When Y₄SeTe₂ (R3̄m) is calculated with HSE06, the computed E_g is 0.00 eV.
When Hg3Cd3SSe5 (P3m1) is calculated with WC, the computed E_g is 0.00 eV.
We ran HSE06+D3 on C6H8I4Hg2N2 (P-1) (at 4 GPa) and found that its computed E_g is 2.65 eV.
When Cd₇S₂Se₂Te₃ (C2/m) is calculated with HSE06, the computed E_g is 0.00 eV.
We ran WC on Ga₇Bi₃As₂Sb₂ (R3m) and found that its computed E_g is 0.00 eV.
When Sn3Zr2SSe9 (P3m1) (-1.5% uniaxial strain along [11-20]) is calculated with AK13, the computed E_g is 0.71 eV.
When Pd₂NiSi₂ (P3m1) is calculated with LDA, the computed E_g is 0.00 eV.
We ran HSE06 on MgMn₂B₂ (I4/mmm) (remark: doubtful: it relaxed to a cell whose proportions differ from the given one's by over 8%) and found that its computed E_g is 0.00 eV.
When TaCuB (Cmcm) (at 8 GPa) is calculated with HSE06, the computed E_g is 0.00 eV.
When Ca₂TiSnO₆ (Fm3̄m) is calculated with PBEsol, the computed E_g is 3.28 eV.
When Hf₂Zr₆ON (Fm3̄m) (+0.5% uniaxial strain along [110]) is calculated with PBEsol, the computed E_g is 0.00 eV.
When ordered Hf₀.₂₅Zr₀.₇₅O₂ (P4̄m2) is calculated with PBE0@PBE, the computed E_g is 6.90 eV.
When MoPt3 (Pm-3m) (+1.5% biaxial strain in the (001) plane) is calculated with HSE06, the computed E_g is 0.00 eV.
We ran rVV10 on CH₃N₃O₂S (P1̄) and found that its computed E_g is 3.80 eV.
When Y2Si2O7 (Fd-3m) (+0.5% uniaxial strain along [110]) is calculated with HSE06, the computed E_g is 6.66 eV.
When In₃Al₂PSb₄ (Cm) is calculated with DD-RSH-CAM, the computed E_g is 0.78 eV.
We ran HSE06 on Mg₂Zn₄SeTe₅ (P3m1) (on the lattice of Cd2Zn4SeTe5) and found that its computed E_g is 1.62 eV.
When SnPt2Se6 (C2/m) (-0.5% uniaxial strain along [010]) is calculated with r2SCAN+D3(BJ), the computed E_g is 0.68 eV.
We ran non-SCC DFTB+LJ (tight binding) on C₁₆H₃₀Si₂ (P1̄) (at 1.5 GPa) and found that its computed E_g is 4.14 eV.
When Ba2RuCdN (P4/mmm) (on the lattice of Ba2RuZnN) is calculated with HSE06, the computed E_g is 0.00 eV.
When ordered Sn₁.₅Ge₁.₅Cl₈ (P1) is calculated with rVV10, the computed E_g is 1.31 eV.
When CdTlN3O6 (R3) is calculated with DD-RSH-CAM, the computed E_g is 6.09 eV.
When pseudobrookite-type magnesium dititanate (+5.4% shear strain between [010] and [100]) is calculated with HSE06, the computed E_g is 4.42 eV. Measurements on unstrained MgTi2O5 (pseudobrookite, Cmcm) find a band gap of 3.4 eV.
We ran DD-PBE0 on NiAs-type BaO (P63/mmc) and found that its computed E_g is 4.28 eV. In experiments on BaO (NaCl structure, Fm-3m), the band gap is 3.98 eV (2 K, direct, at X).
We ran HSE06 on Ge₂Bi₂Te₅ (Cm) and found that its computed E_g is 0.40 eV.
We ran HSE06 on Bi₂Se₂S (R3m) and found that its computed E_g is 0.96 eV.
When Pt₈Cd (I4/mmm) is calculated with v2-sregTM, the computed E_g is 0.00 eV.
We ran r2SCAN+D4 on alpha-lithium nitride (-1% biaxial strain in the (0001) plane) and found that its computed E_g is 1.53 eV. In the lab, unstrained Li3N (hexagonal alpha-Li3N, P6/mmm) shows a band gap of 2.18 eV (single crystal, optical measurement).
When Fe8Pt6CoPd (P-1) (at 20 GPa) is calculated with HSE06, the computed E_g is 0.00 eV.
We ran PBEsol on antimony phosphide (C2/m) and found that its computed E_g is 0.00 eV.
When AlSe₂ (P1) is calculated with HSE06, the computed E_g is 2.06 eV.
When Ge₃Bi₂Te₆ (R3̄m) (+3.6% shear strain between [1-100] and [0001]) is calculated with HSE06, the computed E_g is 0.92 eV. As measured, unstrained Ge3Bi2Te6 (R-3m) has a band gap of 0.24 eV (0 K, intrinsic conductivity against temperature).